Simulation summary

Within DFT (LDA), hexagonal Mn3Ge is found to have a magnetic moment of 1.41 μB per atom. Measurements on Mn3Ge (D0_22, I4/mmm) find a saturation moment per atom of 0.23 μB (298 K, composition Mn3.4Ge).

Within DFT-r2SCAN, Ag3VTe4 (P-43m, #215) (-1% biaxial strain in the (110) plane) is found to have a volume of 32.6 Å³ per atom.

Within optB88-vdW, HfZrSe2Te2 (Cm) (-1.5% biaxial strain in the (100) plane) is found to have a theoretical band gap of 0.00 eV.

Within GFN1-xTB (tight binding), TiSi3C4 (P3m1, #156) (+0.8% uniaxial strain along [0001]) is found to have a volume of 11.4 Å³ per atom.

Cu2ZnI3Cl (Cm, #8) was studied in DFT-PBEsol, where its electron effective mass equals 0.23 electron masses.

Cd3Zn3SeTe5 (P3m1, #156) (at 1.5 GPa) was studied in DFT-HSE06, where its lattice constant a equals 4.378 Å, its lattice constant c equals 21.79 Å, its density equals 5.741 g/cm³, its mean distance to the nearest neighbour equals 2.660 Å, its shortest distance from Se to its first shell of neighbours equals 2.457 Å and its longest distance from Se to its first shell of neighbours equals 2.608 Å.

Cd2Hg2ZnS5 (R3m) (+1.5% biaxial strain in the (0001) plane) was studied in DFT-HSE06, where its volume equals 25.0 Å³ per atom.

Within PBEsol+DMFT, marcasite-type ruthenium dinitride is found to have a theoretical band gap of 0.00 eV.

BaSrTiTe2Se2 (P2_1, #4) was studied in AM05 (remark: doubtful: it includes the strain energy of another functional's geometry), where its formation energy equals -1.41 eV per atom.

Y2SiGe3 (C222_1, #20) was studied in BEEF-vdW, where its density of states within about 0.4 eV of the Fermi level equals 0.376 states/eV per atom and its energy of mixing from YSi2 and YGe2 in the I41/amd structure equals 19.86 meV/atom.

Sc5InGaN7 (R3m, #160) was studied in DFT-PBEsol, where its elastic constant C13 equals 101.9 GPa, its elastic constant C33 equals 410.7 GPa, its elastic constant C44 equals 104.8 GPa, its Poisson's ratio (Hill average) equals 0.253, its longitudinal speed of sound in a polycrystal equals 8.313 km/s and its transverse speed of sound in a polycrystal equals 4.782 km/s.

TiPtSi (F-43m, #216) was studied in mBEEF, where its theoretical band gap equals 1.06 eV.

Within sX-LDA, delafossite ScCuO2 (R-3m) (-2.4% uniaxial strain along [0001]) is found to have a theoretical smallest direct gap of 4.125 eV. Measurements on unstrained ScCuO2 (3-layer polytype, R-3m) find an optical gap of 3.88 eV (powder, UV-vis absorption spectra).

Cd2Si2P3As (C2) was studied in DFT (LDA), where its electron effective mass equals 0.33 electron masses.

Rb2AsOF5 (I4mm, #107) (-0.5% biaxial strain in the (110) plane) was studied in DFT-PBEsol, where its lowest optical phonon at the zone centre (negative if imaginary) equals 47.04 cm⁻¹, its mean electronic relative permittivity equals 2.134 and its long-wavelength refractive index (mean over directions) equals 1.461.

RbKAuP (P2_1/m, #11) was studied in rev-vdW-DF2, where its formation energy equals -0.49 eV per atom.